Computed values

BiGa (Fm3̄m) by rSCAN → volume 26 A^3/atom
wurtzite CuI (P63mc) by PET-OMAD-S (machine-learned potential) → volume 26 A^3/atom; vs experimental value: volume = 28.51 Å³/atom (diffraction)
PbSnO₂, ultrathin sheet by LAK (remark: doubtful) → EA 3.3 eV
Be₄TeSe₇ (F4̄3m) by MACE-MPA-0 (machine-learned potential) → enthalpy of formation -0.4 eV/atom
Ba₃Hf₃Al₂C₂ (P4̄m2) by PET-OMat-S (machine-learned potential) → volume 25 A^3/atom
In2AlP2Sb (Imm2), -1% uniaxial strain along [001] by r2SCAN → first-shell Al bond distance (max.) 2.631 Å, average lateral strain 0.343 %
In₃BP₂As₂ (Pm) by PET-OMat-S (machine-learned potential) → frequency of the lowest Γ-point optical mode (negative values denote imaginary frequencies) -89.58 cm^-1
Cs3Rb5O4 (Cm), Cm order with 42% unlike pairs by SevenNet-0 (machine-learned potential) (remark: doubtful: it relaxed to a cell whose proportions differ from the given one's by over 8%) → energy per atom referenced to the Cm-ordered phase with 58% unlike pairs 0.168 meV atom⁻¹
Ag₂PbHfO₄ (P3̄m1) by PBEsol → electronic density of states near the Fermi level (within about 0.2 eV) 0.402 states/eV per atom
CaAgAs (P6̄2m), (0001) plane strained biaxially by -1.6% by PBE → lattice parameter a 7.139 Å, lattice parameter c 4.357 Å, crystal density 5.773 g/cm3, average nearest-neighbor distance 2.817 Å, shortest Ag–neighbor distance in the first coordination shell 2.732 Å, first-shell Ag bond distance (max.) 3.378 Å; vs experimental value: unstrained CaAgAs (hexagonal P-62m): a = 7.204, c = 4.27 Å (powder XRD)
cuprite Cu₂O, +1.5% equibiaxial strain in (001), other strain components zero by GW (G0W0 from PBE) → calculated min. direct gap 1.276 eV; vs experimental value: unstrained Cu2O (Pn-3m): band gap = 2.17 eV
zincblende SiGe by HSEsol → calculated min. direct gap 2.083 eV
Ge2Bi3SbTe8, sheet, -1.5% biaxial strain in its plane by PBEsol → average nearest-neighbor distance 2.969 Å, vertical height h between the lowest and highest atoms 11.08 Å, shortest Bi–neighbor distance in the first coordination shell 3.012 Å, first-shell Bi bond distance (max.) 3.235 Å
TlGaTe2, sheet by HSE06@PBE (remark: doubtful) → ionization potential (IP) 5.0 eV
galaxite (MnAl₂O₄) by optB86b-vdW+U → maximum local spin moment 4.560 Bohr magnetons; vs experimental value: ordered moment = 3.58 μB (spinel, for Mn, 4.2 K, tetrahedral site, inversion 0.042, not corrected for inversion, neutron diffraction)
ZrTiSn₂S₈, ultrathin sheet, isotropic in-plane strain of -1.5% by PBE → average nearest-neighbor distance 2.500 Å, vertical height h between the lowest and highest atoms 3.022 Å, shortest S–neighbor distance in the first coordination shell 2.448 Å, first-shell S bond distance (max.) 2.623 Å